DFT results

| Formula | Symmetry | Case | experimental value | Functional | Result |
|---|---|---|---|---|---|
| Li3N | P6/mmm | +2% biaxial strain in the (0001) plane, other dimensions held | unstrained Li3N (P6/mmm): static permittivity 6 (along c, infrared reflectivity) | r2SCAN+D4 | static dielectric constant κ 10.4 |
| ZnSrOTe | P6₃mc, #186 | - | - | MACE-MPA-0 (machine-learned potential) | cell volume per atom 24.0 A^3/atom |
| Zn₇Cd | Fm-3m, #225 | - | - | GAM | computed VBM–CBM gap 0.00 eV |
| CdBa₂Se₂F₂ | P-4m2, #115 | - | - | HSE12 | computed VBM–CBM gap 3.22 eV |
| InCuAu₂ | P4/mmm, #123 | keeping the Ni₂CuIn lattice | - | DFT-r2SCAN | average nearest-neighbor distance ⟨dNN⟩ 2.605 Å; average of the 12 shortest interatomic distances from the Au site 2.639 Å |
| Nb₃TaAs₂Sb₂ | Cm, #8 | - | - | DFT-r2SCAN | formation enthalpy -0.45 eV/atom |
| Al₂Cu₃Co₃ | Amm2, #38 | ε_biax = +0.75% in the (001) plane | - | EAM (force field) | cell volume per atom 12.7 A^3/atom |
| chromium diarsenide | Pnn2, #34 | at 2.5 GPa | - | DFT-r2SCAN | net magnetic moment μ 0.00 Bohr magnetons per atom |
| Al₈Ru₂Ni₃Rh₃ | P4/mmm, #123 | P4/mmm site ordering, fraction of unlike pairs = 83% | - | MN15-L | N(E) within ~0.4 eV of EF 0.348 states/eV per atom |
| Y2CoPt3Si4 | P-4m2 | - | - | LDA+SOC | net magnetic moment μ 0.07 Bohr magnetons per atom |
| AsSb₂Se₄ | R-3m, #166 | - | - | rVV10 | formation enthalpy -0.13 eV/atom |
| AlPtCuRu | F-43m, #216 | - | - | PET-OMat-S (machine-learned potential) | cell volume per atom 14.1 A^3/atom |
| Pd2BiTe | P-6m2 | - | - | DFT (LDA) | N(E) within ~0.2 eV of EF 0.521 states/eV per atom; mean carrier speed at the Fermi energy 5.879 10⁵ m/s |
| AuLaO₂ | Pnnm, #58 | +1.5% biaxial strain in (010), no Poisson relaxation | - | DFT-r2SCAN | total energy per atom referenced to zero strain 4.317 meV per atom; average in-plane stress (tensile positive) 2.899 GPa |
| TaLaSrBaO₆ | Cm, #8 | uniaxial strain ∥ [001]: +3% | - | DFT-HSE06 | CBM effective mass 0.79 mₑ |
| Pb3SnS4 | Cmmm | at 4.5 GPa | - | DFT-r2SCAN | cell volume per atom 24.4 A^3/atom |